Q: What does DD-PBE0 give for scandium orthoniobate (C2/m, no. 12)?
A: The calculated band gap is 5.22 eV.
Measurements on ScNbO4 (monoclinic wolframite-type, P2/c) find a band gap of 4.8 eV (powder, UV-vis diffuse reflectance).

Q: What does HSE06+D3 give for ordered Si0.5Ge0.5Cl2 (Pmn2_1, no. 31) (+3% biaxial (100) strain at constant perpendicular cell length)?
A: The calculated band gap is 2.93 eV.

Q: What does HSE06 give for intermetallic ZrFe5 (F-43m, no. 216) (at 5 gigapascals)?
A: The calculated band gap is 0.00 eV.

Q: What does HSE06 give for L12-ordered Au3Cu (-2% isotropic strain within the (110) plane)?
A: The calculated band gap is 0.00 eV.
Experiment gives unstrained Au3Cu (ordered L1_2, Pm-3m) a band gap of 0 eV (metallic, no gap).

Task: estimate the HSE06 result for intermetallic Cr2In (I4/mmm, no. 139).
Answer: calculated band gap 0.00 eV

Task: estimate the TPSS result for Ba2ZnO2BrCl (Cm, no. 8).
Answer: calculated band gap 4.03 eV

Task: estimate the GW (G₀W₀@HSE06) result for Ca2Sb2O7 (C2/m).
Answer: calculated band gap 5.60 eV
In the lab, Ca2Sb2O7 (weberite, Imma) shows a band gap of 3.9 eV.

Task: estimate the HSE06 result for ordered Hf0.75Zr0.25S2 (C2/m, no. 12).
Answer: calculated band gap 1.30 eV

Task: estimate the r²SCAN-L result for NiSnF6 (nickel tin fluoride) (R-3, no. 148) (uniaxially strained by -2% along [0001]).
Answer: calculated band gap 2.53 eV

Task: estimate the HSE06 result for Al6P5As (P-4m2, no. 115).
Answer: calculated band gap 2.15 eV

Q: What does HSE06 give for Co4Al3Si (P4/mmm)?
A: The calculated band gap is 0.00 eV.

Task: estimate the HSEsol result for WAl (P4/mmm) (on the lattice of TiAl).
Answer: calculated band gap 0.00 eV